DFT results

crystal	symmetry	case	method	remark	electron affinity [eV]	lab value
ZnCd$_{4}$SSe$_{4}$	R3m, rhombohedral	(11$\bar{2}$0) face, 8.4 Å film	mBEEF	-	4.2	-
BaNiAuP	P4/nmm	(101) surface, 3.7 Å film	r²SCAN+SOC	-	4.1	-
Sn2NiF6	-	sheet	DFT-PBEsol	-	4.8	-
SrCaMgAsSb	Cmc21	(100) surface, 4.5 Å film	DFT-HSE06	-	2.8	-
BiSb$_{3}$SeTe$_{5}$	-	neutral Te vacancy (site 2 of 5) in a sheet, 20-atom cell	HSE06@PBE	doubtful	4.2	-
HfGeN$_{2}$O	Cc, monoclinic	(010) face, 9.3 Å film	DFT (LDA)	doubtful: the cells may differ in a second way, such as a distortion that only some of them made, so their differences needn't come from the stated change	2.8	-
TiTaO4	P21/c	(010) surface, 9.4 Å film	DFT-PBEsol	doubtful	4.4	-
PtSn$_{2}$S$_{4}$Se$_{2}$	-	neutral Sn vacancy (next to 3 S and 3 Se) in a sheet, 27-atom cell	r²SCAN+SOC	doubtful	5.4	-
W$_{2}$S$_{3}$Te	C2/m, monoclinic	ultrathin sheet, 2 layers	HSE12s	-	3.3	-
Bi$_{2}$SnZn	I$\bar{4}$2d, tetragonal	(110) face, 9.1 Å film	DFT-r2SCAN	-	4.3	-
SnPbS$_{2}$	P2$_{1}$/c, monoclinic	ultrathin sheet, 3 layers	r²SCAN+rVV10	-	3.1	-
Cd3SSeTe	P63mc	(10-10) surface, 3.8 Å film	mBEEF	-	3.8	-
Cd$_{4}$MgSeTe$_{4}$	Cm, monoclinic	(010) face, 4.5 Å film	DFT-PBEsol	-	3.4	-
SnCd$_{4}$S$_{5}$	I4/mmm, tetragonal	(100) face, 7.7 Å film	DFT-r2SCAN	-	4.4	-
GaHg$_{2}$CsTe$_{4}$	I222, orthorhombic	(001) face, 18.9 Å film	DFT-r2SCAN	-	3.8	-
ZnMgS$_{2}$	P3m1, trigonal	(11$\bar{2}$0) face, 9.7 Å film	PBEsol+D3	-	3.4	-
Al$_{2}$PSb	I$\bar{4}$2d, tetragonal	(110) face, 10.3 Å film	r²SCAN+D3(BJ)	-	4.5	-
Ga2TeS	-	sheet	WC	-	4.3	-
Mo$_{3}$S$_{2}$Se$_{4}$	-	As incorporated on the S sublattice (site 2 of 2) in a sheet, 16.7% As	HISS	doubtful	5.3	-
AcHO2	P21/m	(100) surface, 13.0 Å film	DFT-r2SCAN	-	1.2	-
SiBiTe$_{3}$	R$\bar{3}$, rhombohedral	ultrathin sheet, 1 layer	HSE06+D3	-	3.7	-
InSbSe$_{3}$	-	ultrathin sheet	HSEsol	doubtful	4.4	-
AlRbS$_{2}$	Ama2, orthorhombic	(110) face, 5.2 Å film	HSE12+SOC	-	2.1	-
Lu4Hf3O12	P-1	(110) surface, 7.8 Å film	DFT-PBEsol	-	2.3	-
ScTaO4	P21	(001) surface, 10.3 Å film	DFT-PBEsol	-	1.3	-
Sr3Bi2	P-3m1	(11-20) surface, 14.1 Å film	WC	-	3.1	-
alpha-SnSe	Pnma	sheet, 3 layers	rev-vdW-DF2	-	3.8	SnSe (orthorhombic (GeS-type, Pnma)): electron affinity 4.03 eV ((100) face, photoemission plus optical absorption)
CdAg$_{2}$GeSe$_{3}$Te	Cm, monoclinic	(010) face, 12.6 Å film	DFT-HSE06	-	4.5	-
Ga$_{2}$InTe$_{3}$	Cm, monoclinic	ultrathin sheet, 1 layer	r²SCAN+D3(BJ)	-	3.5	-
Zn$_{2}$Ag$_{2}$TeO$_{6}$	C2/m, monoclinic	(010) face, 9.2 Å film	N12-SX	-	3.4	-
TiS	I4$_{1}$md, tetragonal	(100) face, 11.2 Å film	HISS	-	4.1	-
Al$_{3}$Ga$_{2}$N$_{5}$	I4/mmm, tetragonal	(001) face, 10.3 Å film	HSE03	-	1.8	-